How well do first-principles methods describe Lu2NiMnO6 (P21/c)?

Band gap: calculated: r2SCAN+U 2.16 eV; PBE+U 1.83 eV; r2SCAN+U+rVV10 2.17 eV; r2SCAN meta-GGA 2.01 eV; HSE06 hybrid DFT 3.15 eV; DFT (PBE) 1.15 eV | measured: 1.56 eV (UV-visible absorption)
Net moment: calculated: r2SCAN+U+rVV10 0.5 μB/atom; r2SCAN+U 0.5 μB/atom; DFT (PBE) 0 μB/atom; r2SCAN meta-GGA 0 μB/atom; PBE+U 0.5 μB/atom | measured: 0.52 μB (saturation moment per atom, 2.5 K, magnetometry)
Curie temperature: calculated: r2SCAN+U fit to orders, Monte Carlo 87 K; r2SCAN+U 87 K | measured: 45 K